DFT results

MoNiSi in F-43m (on the lattice of MoIrSi) was studied in DFT-PBEsol, where its net magnetic moment μ equals 0.59 μB/atom.
orthorhombic MoMn in No. 65 (uniaxial strain ∥ [100]: -0.5%) was studied in DFT (LDA), where its net magnetic moment μ equals 0.62 μB/atom.
Within DFT-PBE, tetragonal Ni2CoPd in No. 123 is found to have a net magnetic moment μ of 0.82 μB/atom.
Within DFT-PBEsol, monoclinic MnFePd3Pt3 in No. 10 (in the MnFePd3Ni3 lattice) is found to have a net magnetic moment μ of 1.03 μB/atom.
cubic Sr2SmIn in No. 225 was studied in WC, where its net magnetic moment μ equals 1.67 μB/atom.
Within rSCAN, monoclinic NaFeO2 in No. 12 is found to have a net magnetic moment μ of 0.00 μB/atom. In the lab, NaFeO2 (R-3m) shows a saturation moment per atom of 1.25 μB (in a saturating field, pulsed-field magnetization to 25 T).
Within rev-vdW-DF2, trigonal Ge2VSbTe5 in No. 156 (biaxially strained by -2.25% in the (0001) plane, cell otherwise fixed) is found to have a net magnetic moment μ of 0.23 μB/atom.
Within DFT-PBEsol, FeCoNi in P3m1 (-3% uniaxial strain along [0001]) is found to have a net magnetic moment μ of 1.54 μB/atom. In the lab, unstrained Fe0.3333Co0.3333Ni0.3333 (alloy, Fm-3m) shows a saturation moment per atom of 1.7 μB (5 K, SQUID magnetometry).
Within AM05, orthorhombic FeCo2Pt in No. 25 (uniaxial strain ∥ [010]: +1.6%) is found to have a net magnetic moment μ of 1.56 μB/atom.
hexagonal Co3Si2 in No. 187 was studied in AM05, where its net magnetic moment μ equals 0.17 μB/atom.
tetragonal MgCr2O4 in No. 141 (+2% (001) biaxial strain) was studied in mBJ, where its net magnetic moment μ equals 0.00 μB/atom.
Within DFT (LDA), Mn2CoFe in P4/mmm is found to have a net magnetic moment μ of 1.64 μB/atom.
FePtPd in P3m1 was studied in revPBE (remark: not the ground state), where its net magnetic moment μ equals 1.24 μB/atom.
Within DFT-r2SCAN, monoclinic CdCr2Al2O7 in No. 15 is found to have a net magnetic moment μ of 0.50 μB/atom.
Within DFT-r2SCAN, rhombohedral TiAlO3 in No. 161 is found to have a net magnetic moment μ of 0.20 μB/atom.
La2FeAlO6 in P4/mmm was studied in DFT-PBE (remark: doubtful), where its net magnetic moment μ equals 0.23 μB/atom.
Within DFT-PBEsol, hexagonal FeRhGe in No. 189 is found to have a net magnetic moment μ of 0.96 μB/atom.
Within DFT-PBE, EuAg5 in P6/mmm (+0.5% biaxial strain in the (0001) plane) is found to have a net magnetic moment μ of 1.19 μB/atom.
Within revPBE, MnFe3B4 in Pm is found to have a net magnetic moment μ of 0.70 μB/atom.
Within r2SCAN+rVV10, Bi2FeAlO6 in Pmm2 (remark: not the ground state) is found to have a net magnetic moment μ of 0.50 μB/atom.
Sr2RuNbO6 in C2/m (+2% uniaxial strain along [010], other dimensions held) was studied in DFT-PBEsol, where its net magnetic moment μ equals 0.10 μB/atom.
Within DFT-PBE, cubic Fe3Si in No. 221 is found to have a net magnetic moment μ of 1.56 μB/atom. Measurements on Fe3Si (D0_3, Fm-3m) find a saturation moment per atom of 1.15 μB (polycrystal, 300 K, MPMS magnetometry).
Within DFT (LDA), monoclinic NiFe in No. 12 (+0.75% (001) biaxial strain) is found to have a net magnetic moment μ of 1.64 μB/atom. Experiment gives unstrained Fe0.5Ni0.5 (alloy, Fm-3m) a saturation moment per atom of 1.56 μB (single crystal, 300 K, disordered, volume magnetization).
Within DFT-PBEsol, rhombohedral AgMn4O8 in No. 166 (ε = +2.4% along [11-20], all other strain components zero) is found to have a net magnetic moment μ of 0.85 μB/atom.